At the PET-OMAD-S (machine-learned potential) level, clausthalite (lead(II) selenide) (-3% [111] uniaxial strain) shows an E(ε) − E(0) of 2.175 meV atom⁻¹ and a σ (uniaxial, tension positive) of -0.792 GPa. According to PBEsol, ZrN (P63/mmc) (started as wurtzite) has a ρ_calc of 6.307 g cm⁻³, an average nearest-neighbor distance ⟨dNN⟩ of 2.165 Å, an a-axis lattice constant of 3.750 Å, a lattice constant c of 4.551 Å and a shortest Zr nearest-neighbor distance of 2.165 Å. As measured, ZrN (Fm-3m) has a density of 7.1 g/cm³. At the PBEsol level, Ti2LaKO6 (Amm2, orthorhombic) (biaxially strained by +0.5% in the (001) plane) shows a calculated electronic band gap of 1.86 eV. At the vdW-DF-cx level, NiCo3RuSi10 (Cm, monoclinic) (pressure: 8 GPa) shows a calculated electronic band gap of 0.00 eV. At the PBE level, KHTa2O6 (R3, rhombohedral) (remark: doubtful) shows a conduction-band effective mass of 2.65 m₀. According to PBEsol, SnGe (I-4m2) (remark: without LO-TO splitting) has a highest Γ-point phonon frequency of 238 cm-1. At the MACE-MPA-0 (machine-learned potential) level, GaNbC2 (P63mc) (+3% biaxial strain in the (11-20) plane, other dimensions held) (remark: doubtful: it relaxed to a cell whose proportions differ from the given one's by over 8%) shows an E(ε) − E(0) of 23.43 meV atom⁻¹ and a mean in-plane normal stress in the tension-positive convention of 9.263 GPa. At the PBEsol level, a freestanding sheet of ZrSSe (in the SnSSe lattice) shows an average nearest-neighbor distance ⟨dNN⟩ of 2.588 Å, a thickness excluding van der Waals radii of 3.182 Å and a mean Zr-site bond distance (CN = 6) of 2.621 Å. At the RPBE level, ordered PbHf0.5Zr0.5O3 (P4mm, tetragonal) shows a calculated min. direct gap of 2.589 eV. At the PBE+D3 level, cadmium metastannate (R32, rhombohedral) (remark: doubtful) shows a direction-averaged hole mass mh (harmonic mean) of 1.811 m₀. At the PET-OMAD-S (machine-learned potential) level, ordered Sc0.75In0.25N (R-3m, rhombohedral) (pressure: 20 GPa) shows a mean atomic volume of 10.5 A^3/atom. At the LDA level, VTiMoNbSi4 (Pmm2, orthorhombic) (biaxially strained by +1.2% in the (010) plane) shows a calculated electronic band gap of 0.00 eV. According to r2SCAN, body-centered cubic nickel has a mean density of states in a window of roughly ±0.2 eV centred on EF of 1.122 states/eV per atom, an average band velocity magnitude at EF of 3.819 10⁵ m/s, a spin polarisation of the electronic states near the Fermi level of -72.57 % and a maximum spin magnetic moment on a single atom of 0.640 μB. In the lab, Ni (fcc, Fm-3m) shows an ordered moment of 0.6 μB (for Ni, 0 K, neutron diffraction). At the AM05 level, cubic cadmium selenide (F-43m, cubic) shows a mean atomic volume of 28.6 A^3/atom. In experiments on CdSe (P63mc), the volume is 28.05 Å³/atom (diffraction). According to PBE+D3, ordered InP0.5As0.5 (P-4m2, tetragonal) has a mean atomic volume of 27.8 A^3/atom. At the MACE-MPA-0 (machine-learned potential) level, NiLi2As2 (Cmcm, orthorhombic) shows a GH of 12.76 GPa, a VRH Young's modulus of 33.97 GPa, a Hill-averaged Poisson ratio of 0.331, a polycrystalline P-wave velocity of 3.419 km s⁻¹, a speed of sound (shear waves, polycrystal) of 1.717 km s⁻¹ and a θD from elastic constants of 222.7 K. According to RPBE, NiCoPt2 (P2/m, monoclinic) has a mean density of states in a window of roughly ±0.2 eV centred on EF of 1.209 states/eV per atom, an average band velocity magnitude at EF of 3.020 10⁵ m/s, a spin polarisation of the electronic states near the Fermi level of -69.37 % and a maximum spin magnetic moment on a single atom of 1.920 μB. According to PBEsol, ordered Li0.8Na0.2F (I4/mmm, tetragonal) ([001], [100] shear strain component = +3.38%) has an average nearest-neighbor distance ⟨dNN⟩ of 1.969 Å, a shortest bond length from Li to its first coordination sphere of 1.928 Å and a longest Li–neighbour distance in the first coordination sphere of 2.222 Å. According to PBEsol, a freestanding sheet of PtSSe has an a-axis lattice constant of 3.612 Å, a unit-cell parameter b of 18.78 Å, an average nearest-neighbor distance ⟨dNN⟩ of 2.414 Å, a thickness excluding van der Waals radii of 2.699 Å, a shortest bond length from Se to its first coordination sphere of 2.480 Å and a longest Se–neighbour distance in the first coordination sphere of 2.508 Å. According to MACE-MPA-0 (machine-learned potential), Al2BiYO6 (R32, rhombohedral) has a lowest Γ-point phonon frequency excluding acoustic modes (imaginary reported as negative) of -95.94 cm-1. According to GFN1-xTB (tight binding), ordered Si0.5Ge0.25Sn0.25 (P3m1, trigonal) (-0.8% [11-20] uniaxial strain) has a mean atomic volume of 24.8 A^3/atom. According to r2SCAN, CaB2VO6 (P-1, triclinic) has a magnetic moment per atom of 0.10 μB per atom. According to rev-vdW-DF2, GeSi2C2 (R3m) (at 1 GPa) has a calculated electronic band gap of 0.00 eV. According to PBE0@PBE, zircon-type YAsO4 (I41/amd) (-0.8% uniaxial strain along [100]) has a calculated electronic band gap of 6.42 eV.